Computed values

indium gallium aluminum nitride (In2Ga2AlN5) [#8], substitutional silicon on the nitrogen site (next to 2 Ga and 2 In), 1 in 25
functional: EV93
calculated width of the largest electronic gap close to E_F: 0.352 eV
calculated energy gap between occupied and unoccupied states: 0.352 eV

Ga2In5P5As2 [#44], neutral missing indium atom (site 3 of 5), 28-atom cell
functional: HSE06
calculated width of the largest electronic gap close to E_F: 0.662 eV
calculated energy gap between occupied and unoccupied states: 0.000 eV

K2Ag2TiSe4 [C222], neutral Se-on-Ag antisite (site 2 of 2), 36-atom cell
functional: DD-RSH-CAM
calculated width of the largest electronic gap close to E_F: 1.835 eV
total spin magnetic moment of the cell: 1 μB
maximum site-projected spin moment: 0.246 μB

magnesium zinc oxide (MgZn3O4) [#12]
functional: DD-r2SCANH
calculated width of the largest electronic gap close to E_F: 4.071 eV
calculated energy gap between occupied and unoccupied states: 4.071 eV
expt.: Mg0.25Zn0.75O (alloy, wurtzite, P63mc): band gap = 3.8 eV (film, 300 K, optical absorption)

Ti3Si5C8 [#156], substitutional phosphorus on the silicon site (site 1 of 5), 5% P
functional: HSE06
remark: doubtful: the k-mesh, or the interpolation on it, may be too coarse
calculated width of the largest electronic gap close to E_F: 1.075 eV
total spin magnetic moment of the cell: 1 μB

calcium palladium oxide (CaPdO3) [#182], neutral missing palladium atom, 30-atom cell
functional: DD-r2SCANH
calculated width of the largest electronic gap close to E_F: 0.946 eV
calculated energy gap between occupied and unoccupied states: 0.000 eV
total spin magnetic moment of the cell: 4 μB
maximum site-projected spin moment: 0.533 μB

scandium indium tungsten oxide (ScInW2O8) [#164], substitutional molybdenum on the tungsten site, 8.33% Mo
functional: HSE06
calculated width of the largest electronic gap close to E_F: 4.697 eV
calculated energy gap between occupied and unoccupied states: 4.697 eV

cadmium zinc sulfide (Cd2Zn5S7) [#8], substitutional magnesium on the cadmium site (site 1 of 2), 1 in 4
functional: r2SCAN50
calculated width of the largest electronic gap close to E_F: 5.688 eV
calculated energy gap between occupied and unoccupied states: 5.688 eV

ZnCdGeO4 [#63], neutral missing zinc atom, 28-atom cell
functional: r2SCAN0
remark: doubtful
calculated width of the largest electronic gap close to E_F: 2.623 eV

BaFeTeO6 [P312], neutral O vacancy, 27-atom cell
functional: HSE06
calculated width of the largest electronic gap close to E_F: 2.336 eV
calculated energy gap between occupied and unoccupied states: 2.336 eV
total spin magnetic moment of the cell: 14 μB
maximum site-projected spin moment: 4.127 μB

CsF2 [I4/mmm], neutral Cs interstitial, 30-atom cell
functional: HSE06
calculated width of the largest electronic gap close to E_F: 3.508 eV
calculated energy gap between occupied and unoccupied states: 3.508 eV
total spin magnetic moment of the cell: 1 μB
maximum site-projected spin moment: 0.485 μB

Na2ZrGe2O7 [P-1], S substituting for O (site 4 of 7), 1 in 14
functional: GW (G₀W₀@r2SCAN)
calculated width of the largest electronic gap close to E_F: 5.968 eV
calculated energy gap between occupied and unoccupied states: 5.968 eV

H2CuFe2As2O10 [#2], neutral missing oxygen atom (next to 1 H), 34-atom cell
functional: HSE06
remark: not the ground state; doubtful
calculated width of the largest electronic gap close to E_F: 3.092 eV
calculated energy gap between occupied and unoccupied states: 3.092 eV
total spin magnetic moment of the cell: 18 μB
maximum site-projected spin moment: 4.266 μB

Ru15SSi16 [#146]
functional: HSE06
calculated width of the largest electronic gap close to E_F: 0.555 eV
calculated energy gap between occupied and unoccupied states: 0.000 eV

Cd2In2O5 [R3m], neutral In vacancy (5-fold site), 36-atom cell
functional: HSE06
calculated width of the largest electronic gap close to E_F: 0.672 eV
total spin magnetic moment of the cell: 3 μB
maximum site-projected spin moment: 0.760 μB

H2Cu3O2F4 [P21/c], neutral Cu vacancy (site 2 of 2), 44-atom cell
functional: HSE06
remark: not the ground state; doubtful
calculated width of the largest electronic gap close to E_F: 1.881 eV

bismuth iron oxide (Bi2Fe4O9) [#55], substitutional sulfur on the oxygen site (site 3 of 4), 1 in 18
functional: HSE12s
remark: not the ground state
calculated width of the largest electronic gap close to E_F: 3.053 eV
calculated energy gap between occupied and unoccupied states: 3.053 eV
total spin magnetic moment of the cell: 40 μB
maximum site-projected spin moment: 4.285 μB
expt.: undoped Bi2Fe4O9 (Pbam): band gap = 2.1 eV (approximate value)

MgAgAs-type PtTiGe, substitutional sodium on the titanium site, 1 in 8
functional: HSE06
calculated width of the largest electronic gap close to E_F: 1.141 eV
calculated energy gap between occupied and unoccupied states: 0.000 eV

In8Te3Se4S [#156], substitutional bismuth on the selenium site (site 3 of 4), 1 in 12
functional: DD-r2SCANH
remark: doubtful
calculated width of the largest electronic gap close to E_F: 0.552 eV
total spin magnetic moment of the cell: 1 μB

YAlO2S [P4mm]
functional: HSE06
calculated width of the largest electronic gap close to E_F: 4.669 eV
calculated energy gap between occupied and unoccupied states: 4.669 eV

francium yttrium fluoride (FrY2F7) [#65]
functional: DD-RSH-CAM
calculated width of the largest electronic gap close to E_F: 11.95 eV
calculated energy gap between occupied and unoccupied states: 11.95 eV

Ba2ScBiO6 [R-3], N substituting for O, 1 in 18
functional: HSE06
calculated width of the largest electronic gap close to E_F: 1.625 eV
calculated energy gap between occupied and unoccupied states: 1.517 eV
total spin magnetic moment of the cell: 1 μB
maximum site-projected spin moment: 0.759 μB

Y6MoO12 [R-3]
functional: HSE06
calculated width of the largest electronic gap close to E_F: 3.845 eV
calculated energy gap between occupied and unoccupied states: 3.845 eV

Hg2Zn4SeTe5 [P3m1], neutral O interstitial, 36-atom cell
functional: HSE06
calculated width of the largest electronic gap close to E_F: 0.801 eV
calculated energy gap between occupied and unoccupied states: 0.801 eV